[SOGGA11] La₄Ni₃O₈ (La-438) in I4/mmm, substitutional Pt on the Ni site (PtNi) (site 1 of 2), substitution level 1/6 (remark: doubtful): spin polarisation near the Fermi level = -32.64 %
[SevenNet-0+D3(BJ) (machine-learned potential)] SbAsTe₃ in Pnma, substitutional I on the Te site (ITe) (next to 1 As and 2 Sb), substitution level 1/24: energy of substitution = -0.59 eV
[PET-OMat-S (machine-learned potential)] TaSiTe in P4/nmm, nanosheet, 1L (remark: doubtful: it includes the strain energy of another functional's geometry): heat of formation = -0.37 eV/atom
[v2-sregTM] intermetallic Zr₅Ag in P4/mmm, (101) face, 12.2 Å slab: computed VBM–CBM gap = 0.00 eV
[DFT-r2SCAN] intermetallic Cu₂Sn₃ in P6₃/mmc, (0001) face, 18.8 Å slab: mean density of states in a window of roughly ±0.2 eV centred on EF = 0.339 states/eV per atom
[DFT-r2SCAN] intermetallic Nb₅Ru in P4/mmm, (110) face, 6.8 Å slab: mean density of states in a window of roughly ±0.2 eV centred on EF = 1.160 states/eV per atom
[PBEsol+DMFT] Cr₄AgZnTe₄Se₄ in Imm2: largest screened d-shell local moment in the paramagnetic phase = 3.357 μB, maximum instantaneous local moment of a d shell = 3.561 μB
[SCAN] Li₂SrAsH in Cmcm, (100) face, 8.4 Å slab: ionisation energy = 3.90 eV
[DFT-r2SCAN] palladium cobalt germanide (PdCo₂Ge₂) in P4/mbm, (100) face, 10.2 Å slab (remark: doubtful): net spin moment = 0.27 μB/atom
[SG4] magnesium titanium nitride (MgTi₃N) in R3̄m: mean density of states in a window of roughly ±0.4 eV centred on EF = 0.742 states/eV per atom
[DFT-PBEsol] Ba6ZnHg2In3 in Immm: heat of formation = -0.43 eV/atom
[B3PW91] Sr₂SnO₄ (distrontium stannate) in P4₂/ncm, substitutional Fe on the Sn site (FeSn), substitution level 1/4: computed largest Eg near the Fermi energy = 1.980 eV, computed E_gap (HOMO-LUMO) = 1.980 eV, net spin magnetic moment per cell = 4 μB, largest atomic spin magnetic moment = 3.479 μB; vs experiment: undoped Sr2SnO4 (Cmce): optical gap = 4.6 eV (roughly, at an unstated temperature, by optical absorption)
[HSE06+D3(BJ)] GeBiTe₃ in P3̄1m, nanosheet, 4-layer: computed min. direct gap = 1.054 eV, hole eff. mass (directional harmonic avg.) = 0.797 m_e
[DFT-PBEsol] intermetallic MgTi₂Pd₄Zn in R3̄m: mean density of states in a window of roughly ±0.4 eV centred on EF = 0.830 states/eV per atom
[DFT-PBEsol] zirconium tungsten germanide (ZrWGe) in Pnma: Debye characteristic temperature from elastic data = 386.2 K
[BLYP] intermetallic Ir₂Co₂NiAl₅, (110) surface slab, t_film ≈ 8 Å, surface ∥ parent {101}_tet, Pt replacing the outermost Al: net spin moment = 0.13 μB/atom